Simulation summary

Calculations on NdRh2Si2 (I4/mmm) with MACE-MPA-0 (machine-learned potential) yield a formation energy of -1.1 eV/atom.
Calculations on PtSeTe (P-3m1) with GGA-PBE (remark: doubtful: it includes the strain energy of another functional's geometry) yield a formation energy of -0.3 eV/atom.
With r²SCAN, we obtain for LaPd2Sb2 (P4/nmm) a formation energy of -1.0 eV/atom.
Calculations on rutile TiO2 (P42/mnm) with GGA-PBE (remark: doubtful: it includes the strain energy of another functional's geometry) yield a formation energy of -3.0 eV/atom. Measurements on it find a formation enthalpy of -3.151 eV/atom (rutile, 298 K).
Calculations on TiTa7Al2C6 (P3m1) with LDA (remark: doubtful: it includes the strain energy of another functional's geometry) yield a formation energy of -0.7 eV/atom.
With PBE+D3(BJ), we obtain for Hf2SSe2Te (Pm) a formation energy of -1.3 eV/atom.
Calculations on Ga2BiSe4 (P4/nnc) with GGA-PBEsol yield a formation energy of -0.5 eV/atom.
Calculations on HfVNiSi2 (I-4m2) with MACE-MPA-0 (machine-learned potential) yield a formation energy of -0.6 eV/atom.
Calculations on TiTaNbC3 (I4mm) with GGA-PBE yield a formation energy of -0.8 eV/atom.
With GGA-PBE, we obtain for W3Ni (Pm-3m) (remark: doubtful: it includes the strain energy of another functional's geometry) a formation energy of 0.2 eV/atom.
With GGA-PBEsol, we obtain for Zr6CoGa2 (P-62m) a formation energy of -0.4 eV/atom.
With LDA, we obtain for ordered Hf0.5Zr0.5N (P4/mmm) (remark: doubtful: it includes the strain energy of another functional's geometry) a formation energy of -2.4 eV/atom.
With GGA-PBE, we obtain for ScTaGe4 (F222) a formation energy of -0.3 eV/atom.
Calculations on a 2D sheet of AlPS3 with MACE-MPA-0 (machine-learned potential) yield a formation energy of -0.6 eV/atom.
Calculations on Co3NiGeSi3 (Pm) with r²SCAN (remark: doubtful: it includes the strain energy of another functional's geometry) yield a formation energy of -0.4 eV/atom.
With LDA, we obtain for AsP3 (R-3m) a formation energy of 0.0 eV/atom.
With GGA-PBE, we obtain for ordered Ba0.5Sr0.5Zr0.5Ti0.5O3 (Pmm2) a formation energy of -3.2 eV/atom.
Calculations on ScAlO3 (R3c) with r²SCAN (remark: doubtful: it includes the strain energy of another functional's geometry) yield a formation energy of -3.5 eV/atom.
Calculations on KI (Pm-3m) with GGA-PBE yield a formation energy of -1.5 eV/atom. As measured, KI (Fm-3m) has a formation enthalpy of -330 kJ/mol (298 K, thermochemical table).
With GGA-PBEsol, we obtain for Au6CdZrSeS5 (P1) a formation energy of -0.3 eV/atom.
Calculations on ZrSnS4 (P2/m) with PBE+D3(BJ) yield a formation energy of -1.0 eV/atom.
Calculations on Cr2In (I4/mmm) with PET-OMat-S (machine-learned potential) yield a formation energy of 0.3 eV/atom.
With GGA-PBE, we obtain for Mg2PtSi (P63/mmc) (remark: doubtful: it includes the strain energy of another functional's geometry) a formation energy of -0.5 eV/atom.
Calculations on Na10In2Se7S (Pm) with GGA-PBEsol yield a formation energy of -1.0 eV/atom.